Simulation summary

formula	symmetry	system	functional	remark	maximum zone-center phonon frequency (no LO-TO splitting) [cm⁻¹]	expt.
blue gold (In2Au)	-	-	GGA-PBEsol	without LO-TO splitting	122	-
LiBGeO4	I-4, #82	biaxially strained by +0.8% in the (001) plane	GGA-PBEsol	without LO-TO splitting	922	-
half-Heusler lithium zinc phosphide	-	-	GGA-PBEsol	without LO-TO splitting	379	highest zone-centre phonon = 363 cm⁻¹ (Raman scattering)
hcp hafnium	P6_3/mmc, #194	shear strain of +2.25% between the [1-100] and [11-20] directions	GGA-PBEsol	without LO-TO splitting	105	-
aluminum niobate	C2/c, #15	-	PET-OMAD-S (machine-learned potential)	without LO-TO splitting	760	-
θ-tantalum nitride	P-6m2, #187	uniaxial [1-100] strain of +0.75%	PET-OMat-S (machine-learned potential)	without LO-TO splitting	527	-
3C-silicon carbide	F-43m, #216	external pressure of 9 GPa	GGA-PBEsol	without LO-TO splitting	821	SiC (3C (zinc blende), F-43m) at ambient pressure: highest zone-centre phonon = 797.5 cm⁻¹ (292 K, FTIR reflectance)
PbSb2O6-type strontium metaantimonate	-	-	GGA-PBEsol	without LO-TO splitting	648	-
hcp thallium	-	external pressure of 2 GPa	GGA-PBEsol	without LO-TO splitting	98	-
Ca2PI	R-3m	-	GGA-PBEsol	without LO-TO splitting	255	-
CdMgS2	P-4m2, #115	-	GGA-PBEsol	without LO-TO splitting	341	-
half-Heusler SnAuSc	F-43m, #216	-	GGA-PBEsol	without LO-TO splitting	208	-